compound	symmetry	case	functional	result	expt.
rhombohedral Ga$_{4}$HgP$_{4}$Se	R3m	-	HSE06	theoretical minimum direct band gap 1.636 eV	-
orthorhombic Zn$_{5}$CdS$_{6}$	Pmm2	-	HSE06	theoretical minimum direct band gap 3.025 eV	-
cubic perovskite TiPbO$_{3}$	-	-	HSE06	theoretical minimum direct band gap 2.731 eV	-
AlS	R-3m	-	PBE0	theoretical minimum direct band gap 4.001 eV	-
Cu4Zn2Sn2Se7S	P1	-	HSE06	theoretical minimum direct band gap 0.760 eV	-
cinnabar-type HgO	-	under biaxial strain of +4.5% in the (11-20) plane, other dimensions fixed	rVV10	theoretical minimum direct band gap 1.206 eV	-
Sn3SiO8	P-4m2	at 2.5 GPa	HSE06	theoretical minimum direct band gap 3.815 eV	-
tetragonal Zn$_{2}$CdS$_{3}$	I-4m2	(001) plane strained biaxially by +1.5%	SCAN	theoretical minimum direct band gap 2.072 eV	-
GaInS2	R3m	-	HSE06	theoretical minimum direct band gap 1.814 eV	-
monoclinic Mg$_{4}$Se$_{3}$Te	Cm	-	HSE06	theoretical minimum direct band gap 2.922 eV	-
trigonal TiHf$_{2}$Pb$_{3}$O$_{9}$	P3m1	-	r2SCAN	theoretical minimum direct band gap 3.276 eV	-
tetragonal BeLi$_{2}$GeSe$_{4}$	I-4	fixed Li$_{2}$BeSiSe$_{4}$ cell	PBEsol	theoretical minimum direct band gap 2.229 eV	-
monoclinic PbRb$_{2}$I$_{4}$	C2/m	-	HSE06	theoretical minimum direct band gap 3.339 eV	-
Ca2SnGeS4	P2/m	-	B3LYP	theoretical minimum direct band gap 2.383 eV; G$_{Hill}$ 35.84 GPa; polycrystalline Young's modulus (Hill) 88.72 GPa; Poisson's ratio ν$_{H}$ in the Hill approximation 0.238; polycrystalline longitudinal sound velocity 5.505 km s⁻¹; polycrystalline shear wave velocity 3.229 km s⁻¹	-
orthorhombic BPS$_{4}$	I222	-	GLLB-SC	theoretical minimum direct band gap 3.850 eV	BPS4 (alloy, Ibam): band gap = 3.3 eV (UV-vis-NIR spectroscopy)
rhombohedral ScAsS$_{3}$	R3c	-	HSE06	theoretical minimum direct band gap 2.607 eV	-
BaSe2S	P-421m	-2% uniaxial strain along [100]	HSE06	theoretical minimum direct band gap 1.903 eV; strain energy per atom 1.065 meV atom⁻¹; uniaxial stress (+ tensile, − compressive) -0.611 GPa	-
monoclinic YTeH	C2/m	-	PBE0-1/3+SOC	theoretical minimum direct band gap 2.067 eV	-
rhombohedral InSc$_{3}$Zn$_{2}$O$_{8}$	R-3m	-	TASK	theoretical minimum direct band gap 4.598 eV	-
InAlS2	C2/c	-	HSE06	theoretical minimum direct band gap 1.596 eV	-
sphalerite-type CdSe	-	(111) plane strained biaxially by -3%	PBE0	theoretical minimum direct band gap 1.826 eV	unstrained CdSe (zincblende, F-43m): band gap = 1.7 eV (300 K)
cubic TiZn$_{6}$O$_{8}$	Fm-3m	under uniaxial strain of +1.5% in the [111] direction, other dimensions fixed	r2SCAN	theoretical minimum direct band gap 2.046 eV	-
monoclinic VAuO$_{3}$	Cm	-	B3PW91	theoretical minimum direct band gap 2.904 eV	-
monoclinic LaRb$_{3}$F$_{6}$	C2/m	-	HSE06	theoretical minimum direct band gap 7.810 eV	-
sphalerite ZnSe	-	(110) plane strained biaxially by +1%	r2SCAN+D3(BJ)	theoretical minimum direct band gap 1.754 eV	unstrained ZnSe (zincblende, F-43m): band gap = 2.7 eV (298 K)
wolframite-type MgWO4	P2/c	+2% biaxial strain in the (001) plane, other dimensions held	HSE06	theoretical minimum direct band gap 4.999 eV; strain energy per atom 8.055 meV atom⁻¹; ⟨σ$_{∥}$⟩ (tension positive) 5.563 GPa	unstrained MgWO4 (wolframite, monoclinic, P2/c): band gap = 4.06 eV
orthorhombic ZrSi$_{2}$C$_{3}$	Imm2	-	HSE06	theoretical minimum direct band gap 1.114 eV	-
CO2	C2	-2% biaxial strain in the (001) plane	r2SCAN	theoretical minimum direct band gap 8.766 eV	-
Cd3S2Se	Cmc21	-	HSE06	theoretical minimum direct band gap 1.975 eV	-
LaYO4	Cm	on the lattice of LuYO4	PBEsol	theoretical minimum direct band gap 3.862 eV	-
rhombohedral ZrS$_{2}$	R-3m	-	TASK	theoretical minimum direct band gap 2.296 eV	-
CsRbLi2I4	Imm2	-2% biaxial strain in the (100) plane	HSE06	theoretical minimum direct band gap 4.524 eV	-